Relaxed structures from a DFT study of interstitial Au in GaSb (F-43m)

They can include metastable forms and reference structures, such as a clean host or a free molecule. Learned potentials proposed many of the starting structures, and made any amorphous part.

A periodic cell (AuGa64Sb64, net moment 1 μB), relaxed in r2SCAN+rVV10:
129
Lattice="-12.2093 0 12.2093 0 12.2093 12.2093 -12.2093 12.2093 0" pbc="T T T"
Ga -3.046 3.046 0.001
Ga -6.071 6.068 0.027
Ga -9.171 9.169 0.021
Ga -3.047 0 3.046
Ga -0.001 3.045 3.045
Ga -9.158 6.106 3.056
Ga -3.055 6.105 3.053
Ga -12.21 9.158 3.057
Ga -6.109 9.155 3.055
Ga -9.162 12.21 3.06
Sb -4.578 4.574 4.575
Sb -7.633 7.63 4.583
Sb -10.689 10.686 4.586
Sb -13.738 13.737 4.577
Ga -6.073 0.027 6.07
Ga -9.158 3.053 6.107
Ga -3.055 3.051 6.106
Ga -12.21 6.106 6.105
Ga -6.104 6.101 6.103
Ga -0.029 6.068 6.07
Ga -15.239 9.168 6.098
Ga -9.161 9.159 6.107
Ga -3.056 9.155 6.107
Ga -12.215 12.214 6.109
Ga -6.107 12.207 6.106
Ga -9.174 15.238 6.102
Sb -7.633 4.581 7.632
Sb -10.687 7.632 7.632
Sb -4.584 7.631 7.631
Sb -13.734 10.69 7.636
Sb -7.634 10.684 7.633
Sb -16.783 13.738 7.633
Sb -10.695 13.731 7.641
Sb -13.743 16.782 7.634
Ga -9.165 0.015 9.163
Ga -12.21 3.054 9.158
Ga -6.108 3.053 9.156
Ga -15.239 6.098 9.166
Ga -9.161 6.107 9.16
Ga -3.058 6.106 9.157
Ga -18.269 9.196 9.195
Ga -12.213 9.158 9.16
Ga -6.109 9.159 9.16
Ga -0.023 9.171 9.171
Ga -15.267 12.21 9.164
Ga -9.163 12.207 9.162
Ga -3.061 12.21 9.162
Ga -12.24 15.242 9.165
Ga -6.101 15.238 9.172
Ga -9.241 18.228 9.241
Sb -10.687 4.582 10.686
Sb -13.734 7.633 10.691
Sb -7.633 7.632 10.686
Sb -16.774 10.723 10.735
Sb -10.689 10.683 10.687
Sb -4.588 10.687 10.688
Sb -19.843 13.74 10.687
Sb -13.754 13.729 10.697
Sb -7.642 13.732 10.693
Sb -16.791 16.787 10.682
Sb -13.746 19.841 10.69
Sb -10.764 16.737 10.761
Ga -9.16 3.055 12.209
Ga -12.215 6.106 12.213
Ga -6.107 6.106 12.209
Ga -15.259 9.157 12.219
Ga -9.161 9.159 12.211
Ga -3.059 9.16 12.21
Ga -18.326 12.236 12.24
Ga -12.215 12.208 12.214
Ga -6.112 12.215 12.215
Ga -9.168 15.243 12.235
Ga -15.276 15.265 12.221
Ga -12.207 24.414 12.206
Ga -12.255 18.322 12.253
Sb -13.738 4.577 13.738
Sb -16.784 7.631 13.741
Sb -10.692 7.633 13.731
Sb -19.844 10.688 13.746
Sb -13.742 10.686 13.739
Sb -7.64 10.692 13.733
Sb -22.891 13.73 13.732
Sb -4.579 13.737 13.737
Sb -19.841 16.785 13.731
Sb -7.636 16.782 13.74
Sb -16.787 19.84 13.734
Sb -10.69 19.839 13.743
Sb -13.733 22.889 13.732
Sb -10.701 13.731 13.751
Sb -16.799 13.753 13.762
Sb -13.773 16.792 13.769
Ga -9.168 6.099 15.238
Ga -6.101 9.17 15.238
Ga -12.223 9.156 15.253
Ga -15.269 12.212 15.267
Ga -9.168 12.213 15.263
Ga -18.318 15.284 15.287
Ga -12.225 15.266 15.273
Ga -6.109 15.261 15.261
Ga -15.301 18.311 15.299
Sb -19.865 19.864 16.734
Sb -13.743 7.631 16.782
Sb -16.79 10.679 16.789
Sb -10.743 10.727 16.766
Sb -19.842 13.732 16.789
Sb -7.636 13.739 16.781
Sb -13.766 13.755 16.796
Sb -22.887 16.777 16.776
Sb -16.846 16.827 16.842
Sb -10.684 16.787 16.789
Sb -13.734 19.839 16.785
Sb -16.778 22.886 16.777
Ga -9.206 9.201 18.261
Ga -12.245 12.239 18.323
Ga -15.29 15.286 18.316
Ga -18.396 18.385 18.393
Sb -13.748 10.689 19.843
Sb -16.789 13.731 19.84
Sb -10.689 13.74 19.84
Sb -13.732 16.784 19.839
Sb -22.98 19.819 19.837
Sb -19.827 22.965 19.82
Sb -19.878 16.733 19.877
Sb -16.735 19.862 19.861
Au -20.068 19.988 20.056
Sb -13.733 13.731 22.89
Sb -16.777 16.777 22.886
Sb -22.889 22.89 22.888
Sb -19.838 19.818 22.977

A periodic cell (AuGa27Sb27, charge +1), relaxed in r2SCAN+rVV10 with forces of up to 0.14 eV/Å left:
55
Lattice="9.157 0 -9.157 0 9.157 -9.157 9.157 9.157 0" pbc="T T T"
Ga 15.161 15.155 -18.305
Ga 9.15 9.264 -18.189
Sb 10.721 10.704 -16.686
Sb 13.73 13.657 -16.734
Sb 16.695 16.841 -16.608
Ga 12.208 15.248 -15.267
Ga 9.125 6.101 -15.222
Ga 12.224 9.126 -15.198
Sb 10.646 7.63 -13.712
Sb 13.753 10.641 -13.672
Sb 7.592 10.666 -13.737
Sb 10.736 13.68 -13.729
Sb 16.747 13.744 -13.707
Sb 13.669 16.802 -13.719
Ga 9.209 15.214 -12.274
Ga 12.151 6.083 -12.205
Ga 9.112 9.144 -12.193
Ga 12.225 12.164 -12.157
Ga 18.265 12.222 -12.185
Ga 15.223 15.287 -12.201
Sb 7.57 13.559 -10.78
Sb 10.654 4.561 -10.66
Sb 7.603 7.62 -10.665
Sb 13.685 7.583 -10.672
Sb 4.53 10.663 -10.67
Sb 10.659 10.652 -10.675
Sb 13.718 13.749 -10.674
Sb 10.789 16.857 -10.665
Sb 16.763 10.696 -10.649
Au 8.236 16.149 -9.997
Ga 6.074 9.138 -9.151
Ga 12.164 9.109 -9.157
Ga 9.125 12.164 -9.158
Ga 12.184 3.039 -9.144
Ga 3.049 6.09 -9.128
Ga 9.127 6.083 -9.143
Ga 15.232 12.225 -9.147
Sb 13.631 10.728 -7.677
Sb 10.585 13.774 -7.674
Sb 7.609 4.566 -7.612
Sb 4.563 7.624 -7.608
Sb 10.656 7.598 -7.62
Sb 7.6 10.659 -7.627
Ga 12.105 12.244 -6.155
Ga 9.123 3.059 -6.065
Ga 6.084 6.087 -6.097
Ga 9.117 9.119 -6.117
Ga 15.09 9.267 -6.07
Ga 6.118 12.155 -6.048
Sb 4.488 4.588 -4.625
Sb 7.619 7.598 -4.573
Sb 10.583 10.728 -4.627
Ga 5.945 2.986 -3.156
Ga 12.158 9.263 -3.14
Ga 6.119 9.097 -2.989

A periodic cell (AuGa27Sb27, charge +1), relaxed in r2SCAN+rVV10 with forces of up to 0.13 eV/Å left:
55
Lattice="9.157 0 -9.157 0 9.157 -9.157 9.157 9.157 0" pbc="T T T"
Sb 10.628 10.68 -16.861
Sb 16.713 16.816 -16.865
Sb 13.775 13.664 -16.801
Ga 12.078 9.115 -15.343
Ga 9.149 12.165 -15.264
Ga 18.238 15.353 -15.322
Ga 12.267 15.171 -15.236
Sb 13.805 10.54 -13.933
Sb 16.837 13.652 -13.829
Sb 10.665 7.586 -13.745
Sb 7.638 10.641 -13.739
Sb 10.662 13.702 -13.748
Sb 13.741 16.76 -13.735
Au 14.427 12.929 -12.807
Ga 9.184 9.134 -12.226
Ga 6.11 12.168 -12.232
Ga 6.072 6.166 -12.103
Ga 12.123 12.282 -12.096
Sb 16.7 10.728 -10.759
Sb 10.588 16.835 -10.75
Sb 10.708 4.535 -10.698
Sb 7.726 7.577 -10.668
Sb 13.745 7.593 -10.719
Sb 4.595 10.64 -10.705
Sb 10.75 10.602 -10.68
Sb 7.633 13.689 -10.708
Sb 13.655 13.9 -10.392
Ga 6.115 9.085 -9.217
Ga 18.218 9.203 -9.235
Ga 3.079 12.167 -9.179
Ga 9.217 12.179 -9.234
Ga 6.091 15.201 -9.194
Ga 6.086 3.054 -9.119
Ga 9.214 6.032 -9.126
Ga 12.268 9.085 -9.133
Ga 2.823 6.281 -9.03
Sb 7.763 10.547 -7.774
Sb 7.642 4.557 -7.613
Sb 10.755 7.55 -7.613
Sb 4.58 7.641 -7.619
Sb 13.722 10.675 -7.619
Sb 10.59 13.729 -7.596
Ga 6.23 12.049 -6.309
Ga 6.092 6.072 -6.111
Ga 9.214 9.085 -6.122
Ga 15.244 9.144 -6.103
Ga 12.187 12.214 -6.12
Sb 4.579 4.545 -4.591
Sb 7.645 7.593 -4.616
Sb 10.695 10.654 -4.604
Ga 3.058 6.064 -3.072
Ga 9.129 6.059 -3.081
Ga 6.106 9.102 -3.109
Ga 12.216 9.14 -3.075
Ga 9.185 12.179 -3.074

A periodic cell (AuGa27Sb27, charge +1), relaxed in r2SCAN+rVV10 with forces of up to 0.24 eV/Å left:
55
Lattice="9.157 0 -9.157 0 9.157 -9.157 9.157 9.157 0" pbc="T T T"
Sb 10.651 10.67 -16.783
Sb 13.714 13.748 -16.797
Sb 16.764 16.786 -16.789
Ga 12.168 9.133 -15.266
Ga 9.134 12.18 -15.251
Ga 15.236 12.226 -15.271
Ga 18.29 15.254 -15.264
Ga 12.206 15.247 -15.247
Sb 13.666 10.719 -13.784
Sb 10.616 13.767 -13.773
Sb 10.655 7.618 -13.739
Sb 7.604 10.664 -13.74
Sb 16.771 13.733 -13.74
Sb 13.726 16.788 -13.742
Ga 12.142 12.231 -12.259
Ga 12.193 6.108 -12.212
Ga 3.075 9.125 -12.163
Ga 9.124 9.132 -12.225
Ga 15.149 9.244 -12.187
Ga 6.117 12.159 -12.171
Ga 18.281 12.205 -12.198
Ga 9.139 15.249 -12.187
Ga 15.239 15.247 -12.226
Sb 10.724 4.517 -10.695
Sb 7.622 7.595 -10.703
Sb 13.699 7.644 -10.69
Sb 10.613 10.722 -10.735
Sb 16.757 10.682 -10.685
Sb 7.598 13.746 -10.677
Sb 13.665 13.753 -10.73
Sb 10.649 16.792 -10.675
Sb 4.606 10.638 -10.636
Ga 9.199 6.029 -9.246
Ga 15.233 6.121 -9.162
Ga 12.186 9.24 -9.245
Ga 18.28 9.153 -9.151
Ga 9.129 12.225 -9.16
Ga 15.142 12.176 -9.247
Ga 12.16 15.244 -9.167
Ga 6.144 9.093 -9.099
Ga 3.064 12.157 -9.127
Sb 7.557 4.437 -7.675
Sb 10.793 7.669 -7.651
Sb 4.518 7.607 -7.633
Sb 7.626 10.709 -7.612
Sb 13.698 10.68 -7.643
Sb 10.655 13.733 -7.629
Au 8.121 7.119 -7.117
Ga 5.986 6.075 -6.052
Ga 15.239 9.152 -6.121
Ga 12.2 12.216 -6.117
Ga 9.207 9.26 -6.028
Sb 4.559 4.526 -4.523
Sb 10.742 10.716 -4.504
Sb 7.586 7.695 -4.437

A periodic cell (AuGa64Sb64, charge -1), relaxed in r2SCAN+rVV10:
129
Lattice="-12.2093 0 12.2093 0 12.2093 12.2093 -12.2093 12.2093 0" pbc="T T T"
Ga -6.104 6.097 0.011
Au -3.198 1.788 2.44
Ga -3.064 6.105 3.053
Ga -12.193 9.133 3.073
Ga -6.104 9.158 3.064
Ga -12.181 15.286 3.13
Sb -4.585 4.539 4.54
Sb -13.767 13.731 4.524
Sb -7.637 7.636 4.583
Sb -10.67 10.676 4.578
Ga -6.107 0.027 6.133
Ga -9.154 3.049 6.104
Ga -12.203 6.094 6.113
Ga -6.104 6.076 6.071
Ga -15.246 9.139 6.12
Ga -9.135 9.171 6.126
Ga -3.052 9.152 6.107
Ga -12.241 12.185 6.059
Ga -6.099 12.208 6.127
Ga -15.216 15.265 6.084
Ga -9.154 15.267 6.115
Sb -7.63 4.578 7.629
Sb -10.681 7.638 7.634
Sb -4.595 7.623 7.611
Sb -13.733 10.683 7.635
Sb -10.734 13.738 7.581
Sb -16.765 13.765 7.63
Sb -13.742 16.798 7.623
Sb -7.649 10.72 7.662
Ga -15.272 6.145 9.131
Ga -3.067 6.083 9.128
Ga -6.12 9.151 9.148
Ga -12.219 15.266 9.142
Ga -12.212 3.056 9.16
Ga -9.156 6.106 9.157
Ga -18.321 9.162 9.161
Ga -12.192 9.175 9.175
Ga -0.004 9.158 9.161
Ga -15.262 12.215 9.155
Ga -9.164 12.323 9.166
Ga -6.174 15.227 9.234
Ga -18.31 15.265 9.163
Ga -9.167 18.317 9.15
Sb -13.679 19.739 10.625
Sb -10.68 4.577 10.687
Sb -13.731 7.64 10.679
Sb -7.625 7.622 10.69
Sb -4.517 10.613 10.658
Sb -16.785 10.687 10.682
Sb -10.662 10.717 10.672
Sb -19.84 13.733 10.682
Sb -13.729 13.733 10.683
Sb -16.787 16.789 10.693
Sb -10.673 16.771 10.671
Sb -7.541 13.611 10.792
Ga -9.114 15.237 12.127
Ga -15.156 21.271 12.114
Ga -12.22 6.097 12.203
Ga -21.361 9.162 12.202
Ga -15.256 9.159 12.211
Ga -9.166 9.152 12.194
Ga -24.394 12.232 12.22
Ga -18.314 12.206 12.211
Ga -12.197 12.209 12.216
Ga -21.358 15.261 12.217
Ga -15.255 15.251 12.208
Ga -18.286 18.333 12.237
Ga -12.182 18.27 12.202
Ga -5.369 11.501 12.964
Sb -5.347 14.113 12.977
Sb -16.789 7.641 13.737
Sb -10.693 7.629 13.73
Sb -19.839 10.685 13.74
Sb -13.734 10.688 13.738
Sb -16.788 13.734 13.737
Sb -10.671 13.767 13.711
Sb -19.829 16.79 13.739
Sb -13.736 16.782 13.739
Sb -7.72 16.855 13.732
Sb -16.776 19.896 13.747
Sb -10.7 19.855 13.716
Sb -13.642 22.796 13.667
Sb -13.729 4.57 13.764
Sb -7.664 10.601 13.812
Sb -22.893 13.765 13.764
Ga -3.653 11.51 14.651
Ga -9.172 12.224 15.248
Ga -6.188 15.283 15.206
Ga -15.279 18.317 15.246
Ga -9.167 6.095 15.257
Ga -12.214 9.154 15.263
Ga -21.363 12.216 15.263
Ga -15.262 12.207 15.267
Ga -18.316 15.252 15.272
Ga -12.206 15.254 15.264
Ga -9.205 18.365 15.255
Ga -18.39 21.279 15.379
Sb -13.739 7.631 16.787
Sb -16.788 10.688 16.797
Sb -10.684 10.688 16.782
Sb -19.838 13.732 16.801
Sb -13.732 13.73 16.793
Sb -7.631 13.73 16.783
Sb -22.867 16.82 16.809
Sb -16.785 16.782 16.792
Sb -10.682 16.79 16.789
Sb -13.735 19.827 16.791
Sb -19.881 19.748 16.855
Sb -16.844 22.825 16.883
Ga -12.203 6.121 18.326
Ga -9.156 9.158 18.311
Ga -12.211 12.196 18.318
Ga -15.26 15.254 18.321
Ga -18.317 18.267 18.356
Sb -13.746 10.688 19.845
Sb -10.692 13.739 19.836
Sb -13.74 16.794 19.845
Sb -22.891 19.865 19.844
Sb -16.8 19.853 19.833
Sb -19.844 22.904 19.841
Sb -16.814 13.769 19.86
Sb -19.837 16.765 19.877
Ga -15.281 12.226 21.359
Ga -9.165 12.211 21.362
Sb -16.775 16.837 22.849
Sb -13.732 13.728 22.896
Sb -19.838 19.838 22.893
Sb -22.894 22.905 22.894
Ga -15.266 15.282 24.376

A periodic cell (AuGa27Sb27, charge -1), relaxed in r2SCAN+rVV10 with forces of up to 0.15 eV/Å left:
55
Lattice="9.157 0 -9.157 0 9.157 -9.157 9.157 9.157 0" pbc="T T T"
Ga 9.152 9.168 -18.288
Ga 15.269 15.256 -18.262
Sb 10.69 10.699 -16.766
Sb 13.729 13.761 -16.718
Sb 16.767 16.824 -16.748
Ga 12.21 9.151 -15.241
Ga 15.243 12.189 -15.224
Ga 12.245 15.349 -15.182
Ga 15.183 18.287 -15.19
Sb 7.609 10.771 -13.81
Sb 16.881 13.646 -13.753
Sb 10.672 7.627 -13.721
Sb 13.738 10.654 -13.689
Sb 10.713 13.752 -13.706
Sb 13.873 16.684 -13.587
Ga 9.077 9.199 -12.308
Ga 12.228 6.143 -12.175
Ga 3.149 9.113 -12.219
Ga 6.11 12.233 -12.187
Ga 12.18 12.164 -12.177
Ga 9.188 15.263 -12.162
Ga 15.285 9.155 -12.135
Ga 6.836 5.405 -11.479
Sb 6.877 8.023 -11.419
Sb 10.738 4.559 -10.698
Sb 10.622 10.624 -10.673
Sb 7.637 13.747 -10.651
Sb 10.707 16.825 -10.66
Sb 13.73 7.651 -10.611
Sb 16.796 10.734 -10.638
Sb 4.529 10.767 -10.646
Sb 13.699 13.66 -10.605
Ga 8.497 5.443 -9.752
Au 8.491 7.879 -9.214
Ga 12.197 3.105 -9.103
Ga 3.057 6.117 -9.135
Ga 12.124 9.108 -9.076
Ga 6.046 9.227 -9.142
Ga 9.157 12.2 -9.134
Ga 15.164 12.117 -9.044
Sb 10.608 7.531 -7.625
Sb 4.597 7.633 -7.604
Sb 13.664 10.605 -7.574
Sb 7.671 10.669 -7.575
Sb 10.692 13.741 -7.62
Sb 7.539 4.499 -7.542
Ga 3.067 3.057 -6.072
Ga 9.191 3.097 -6.1
Ga 9.158 15.264 -6.113
Ga 6.133 6.141 -6.041
Ga 9.268 9.144 -6.047
Sb 4.58 4.62 -4.549
Sb 7.672 7.662 -4.524
Sb 10.778 10.645 -4.535
Ga 0.107 2.98 -3.064

A periodic cell (AuGa64Sb64, charge -1), relaxed in r2SCAN+rVV10:
129
Lattice="-12.2093 0 12.2093 0 12.2093 12.2093 -12.2093 12.2093 0" pbc="T T T"
Ga -12.162 12.156 0.004
Ga -5.364 5.38 0.71
Ga -3.686 5.404 2.438
Ga -12.194 9.148 3.05
Ga -6.159 9.2 3.055
Ga -12.192 15.246 3.07
Sb -7.623 7.621 4.58
Sb -10.674 10.691 4.574
Sb -13.731 13.722 4.577
Sb -4.657 4.465 4.665
Ga -9.147 3.043 6.103
Ga -6.09 6.122 6.126
Ga -9.15 9.154 6.098
Ga -12.197 12.203 6.107
Ga -6.104 12.196 6.098
Ga -15.244 15.237 6.118
Ga -12.229 18.279 6.103
Sb -7.629 4.59 7.631
Sb -10.688 7.637 7.623
Sb -4.55 7.655 7.633
Sb -13.73 10.688 7.626
Sb -7.629 10.68 7.633
Sb -16.804 13.747 7.61
Sb -10.677 13.741 7.635
Sb -13.736 16.769 7.651
Ga -15.258 12.26 9.103
Ga -6.11 15.238 9.149
Ga -6.105 3.059 9.158
Ga -9.162 6.105 9.151
Ga -12.215 9.151 9.16
Ga -6.096 9.157 9.165
Ga -9.157 12.205 9.162
Ga -3.044 12.193 9.16
Ga -12.189 15.266 9.182
Ga -15.256 18.317 9.165
Sb -16.794 10.757 10.579
Sb -10.684 4.587 10.679
Sb -13.741 7.621 10.683
Sb -7.631 7.628 10.681
Sb -10.686 10.678 10.686
Sb -4.57 10.681 10.698
Sb -19.836 13.737 10.686
Sb -13.733 13.735 10.681
Sb -7.617 13.713 10.693
Sb -16.782 16.791 10.688
Sb -10.647 16.805 10.673
Sb -13.713 19.828 10.694
Ga -15.324 9.188 12.103
Ga -9.157 3.058 12.206
Ga -12.188 6.125 12.208
Ga -9.153 9.155 12.214
Ga -18.3 12.205 12.205
Ga -12.249 12.168 12.216
Ga -6.075 12.215 12.241
Ga -9.166 15.232 12.202
Ga -15.255 15.258 12.212
Ga -18.313 18.311 12.212
Ga -12.178 18.302 12.221
Ga -15.247 21.352 12.211
Sb -17.512 7.995 13.004
Sb -13.647 4.51 13.686
Sb -13.784 10.628 13.727
Sb -19.885 10.741 13.743
Sb -7.625 10.68 13.741
Sb -22.901 13.749 13.728
Sb -16.784 13.74 13.737
Sb -10.705 13.707 13.726
Sb -4.567 13.786 13.741
Sb -19.838 16.788 13.741
Sb -13.726 16.785 13.736
Sb -16.782 19.834 13.739
Sb -10.657 19.868 13.713
Sb -13.73 22.885 13.742
Sb -10.686 7.651 13.753
Sb -7.661 16.71 13.793
Au -15.93 7.858 15.218
Ga -15.261 12.201 15.249
Ga -3.067 12.215 15.244
Ga -9.161 18.324 15.249
Ga -9.161 6.103 15.263
Ga -12.246 9.138 15.302
Ga -9.195 12.166 15.261
Ga -21.391 12.251 15.257
Ga -12.206 15.248 15.262
Ga -18.308 15.26 15.264
Ga -15.251 18.307 15.264
Ga -18.314 21.353 15.269
Ga -6.208 15.152 15.358
Sb -13.774 7.6 16.78
Sb -16.745 10.667 16.803
Sb -10.702 10.664 16.783
Sb -7.688 13.62 16.841
Sb -19.837 13.738 16.79
Sb -13.727 13.72 16.784
Sb -22.879 16.776 16.798
Sb -16.781 16.787 16.789
Sb -10.672 16.784 16.777
Sb -19.837 19.827 16.794
Sb -13.723 19.835 16.792
Sb -16.779 22.884 16.785
Ga -9.17 9.146 18.31
Ga -12.193 12.207 18.323
Ga -15.254 15.246 18.305
Ga -21.34 15.268 18.335
Ga -18.304 18.305 18.328
Ga -12.2 18.297 18.31
Ga -15.258 21.355 18.317
Ga -18.317 24.368 18.34
Ga -15.167 9.169 18.355
Sb -16.779 13.719 19.834
Sb -10.673 13.749 19.842
Sb -13.735 16.782 19.832
Sb -22.913 19.824 19.819
Sb -19.849 22.867 19.847
Sb -13.703 10.706 19.883
Sb -19.841 16.804 19.866
Sb -16.808 19.866 19.852
Ga -15.261 18.319 21.343
Ga -12.206 15.251 21.365
Ga -21.331 18.396 21.388
Ga -18.392 21.337 21.407
Ga -24.389 21.36 21.381
Ga -21.361 24.412 21.362
Sb -16.701 16.696 22.847
Sb -13.659 13.639 22.863
Sb -22.845 22.867 22.906
Sb -19.708 19.719 22.996
Ga -15.142 15.173 24.344
Ga -21.282 21.327 24.355

A periodic cell (AuGa64Sb64, net moment 1 μB), relaxed in r2SCAN+rVV10:
129
Lattice="-12.2093 0 12.2093 0 12.2093 12.2093 -12.2093 12.2093 0" pbc="T T T"
Ga -0.015 0.009 0.018
Ga -3.052 3.049 0.001
Ga -9.139 9.132 0.02
Ga -3.054 6.097 3.047
Ga -0.003 3.05 3.054
Ga -6.108 9.15 3.051
Ga -9.159 12.207 3.054
Sb -4.579 4.578 4.577
Sb -7.63 7.625 4.578
Sb -10.685 10.681 4.579
Sb -13.74 13.734 4.575
Ga -3.053 3.049 6.102
Ga -9.134 3.071 6.085
Ga -6.103 6.1 6.105
Ga -0.017 6.082 6.093
Ga -3.078 9.129 6.084
Ga -9.156 9.152 6.103
Ga -18.289 12.216 6.091
Ga -12.211 12.208 6.103
Ga -6.105 12.205 6.106
Ga -9.158 15.259 6.103
Sb -7.624 4.583 7.632
Sb -10.683 7.629 7.631
Sb -4.584 7.623 7.634
Sb -13.736 10.681 7.63
Sb -7.632 10.682 7.631
Sb -16.782 13.74 7.631
Sb -10.684 13.735 7.63
Sb -13.746 16.781 7.636
Ga -6.105 3.047 9.153
Ga -12.219 3.068 9.167
Ga -9.155 6.102 9.156
Ga -3.076 6.08 9.157
Ga -18.289 9.14 9.17
Ga -12.21 9.153 9.157
Ga -6.106 9.153 9.156
Ga -21.339 12.222 9.179
Ga -15.26 12.207 9.156
Ga -9.157 12.208 9.158
Ga -3.08 12.22 9.171
Ga -12.212 15.258 9.158
Ga -6.11 15.264 9.159
Ga -9.15 18.291 9.169
Ga -12.291 21.301 9.221
Sb -10.682 4.582 10.685
Sb -13.734 7.627 10.683
Sb -7.63 7.63 10.682
Sb -16.781 10.684 10.688
Sb -10.682 10.682 10.683
Sb -4.584 10.676 10.689
Sb -13.736 13.734 10.685
Sb -7.629 13.734 10.686
Sb -19.829 13.762 10.709
Sb -16.799 16.774 10.685
Sb -10.692 16.782 10.693
Sb -13.809 19.795 10.742
Ga -9.162 3.062 12.222
Ga -12.207 6.1 12.209
Ga -6.107 6.1 12.208
Ga -15.258 9.151 12.208
Ga -9.156 9.153 12.209
Ga -3.088 9.154 12.243
Ga -18.312 12.205 12.211
Ga -12.208 12.207 12.209
Ga -6.101 12.204 12.208
Ga -15.265 15.255 12.209
Ga -9.156 15.26 12.208
Ga -12.216 18.299 12.223
Ga -6.102 18.307 12.21
Sb -13.734 4.577 13.733
Sb -16.788 7.63 13.734
Sb -10.68 7.622 13.73
Sb -19.837 10.685 13.739
Sb -13.74 10.685 13.73
Sb -7.621 10.679 13.726
Sb -22.893 13.74 13.741
Sb -16.792 13.735 13.733
Sb -10.684 13.741 13.731
Sb -4.577 13.732 13.734
Sb -19.836 16.789 13.737
Sb -13.742 16.781 13.74
Sb -7.631 16.787 13.737
Sb -10.689 19.832 13.738
Sb -13.741 22.888 13.738
Sb -16.811 19.833 13.754
Ga -12.219 9.14 15.236
Ga -9.138 12.216 15.231
Ga -15.272 12.204 15.252
Ga -3.053 12.204 15.258
Ga -18.315 15.258 15.262
Ga -12.209 15.263 15.255
Ga -6.101 15.258 15.258
Ga -21.364 18.307 15.259
Ga -15.265 18.312 15.263
Ga -9.158 18.31 15.26
Ga -18.322 21.364 15.27
Ga -12.211 21.362 15.262
Sb -10.688 10.692 16.723
Sb -13.738 7.626 16.779
Sb -16.794 10.683 16.78
Sb -19.839 13.734 16.789
Sb -7.626 13.731 16.781
Sb -13.771 13.767 16.766
Sb -22.893 16.786 16.784
Sb -16.793 16.792 16.783
Sb -10.684 16.789 16.781
Sb -19.836 19.828 16.779
Sb -13.735 19.837 16.788
Sb -16.782 22.891 16.782
Ga -9.162 9.153 18.312
Ga -12.239 12.231 18.274
Ga -15.279 15.275 18.318
Ga -18.313 18.311 18.31
Ga -12.208 18.31 18.313
Ga -15.261 21.362 18.312
Sb -13.806 10.675 19.837
Sb -16.797 13.743 19.84
Sb -10.678 13.792 19.83
Sb -19.836 16.786 19.833
Sb -13.739 16.791 19.839
Sb -16.782 19.833 19.838
Sb -19.78 22.893 19.843
Au -10.763 10.691 19.913
Sb -22.913 19.792 19.856
Ga -15.261 18.311 21.365
Sb -13.739 13.736 22.89
Sb -16.785 16.787 22.891
Sb -19.836 19.834 22.892
Sb -22.901 22.875 22.952

A periodic cell (AuGa27Sb27, net moment 1 μB), relaxed in r2SCAN+rVV10 with forces of up to 0.16 eV/Å left:
55
Lattice="9.157 0 -9.157 0 9.157 -9.157 9.157 9.157 0" pbc="T T T"
Sb 13.762 13.717 -16.862
Sb 10.725 10.634 -16.811
Sb 16.841 16.73 -16.816
Ga 9.166 12.13 -15.305
Ga 15.312 18.264 -15.307
Sb 10.726 7.605 -13.75
Sb 7.648 10.627 -13.757
Sb 10.652 13.665 -13.76
Sb 16.894 13.701 -13.751
Sb 13.764 16.773 -13.78
Sb 13.755 10.638 -13.702
Au 13.552 13.64 -13.65
Ga 15.278 15.177 -12.251
Ga 9.144 9.073 -12.238
Ga 6.128 12.16 -12.231
Ga 9.183 15.224 -12.218
Ga 12.248 18.27 -12.228
Ga 12.112 12.055 -12.11
Sb 10.719 4.539 -10.7
Sb 7.618 7.564 -10.71
Sb 13.766 7.599 -10.704
Sb 4.614 10.63 -10.701
Sb 16.845 10.636 -10.69
Sb 13.747 13.646 -10.651
Sb 7.664 13.682 -10.711
Sb 10.733 16.733 -10.706
Sb 10.594 10.549 -10.604
Ga 9.166 6.05 -9.193
Ga 6.136 9.11 -9.168
Ga 12.244 9.097 -9.156
Ga 15.313 12.139 -9.159
Ga 3.084 12.157 -9.188
Ga 6.153 15.229 -9.208
Ga 12.241 15.215 -9.159
Ga 9.211 18.256 -9.178
Ga 9.14 12.169 -9.127
Sb 10.663 7.607 -7.668
Sb 7.658 4.536 -7.644
Sb 4.607 7.595 -7.643
Sb 7.624 10.646 -7.624
Sb 13.768 10.63 -7.645
Sb 10.725 13.68 -7.649
Ga 12.197 6.083 -6.181
Ga 0.077 6.071 -6.132
Ga 6.135 6.071 -6.118
Ga 3.098 9.131 -6.112
Ga 9.17 9.13 -6.121
Ga 6.121 12.21 -6.096
Ga 12.247 12.159 -6.115
Sb 4.609 4.54 -4.595
Sb 7.667 7.591 -4.591
Sb 10.724 10.627 -4.596
Ga 3.083 6.068 -3.07
Ga 6.156 9.113 -3.052
Ga 9.216 12.15 -3.065
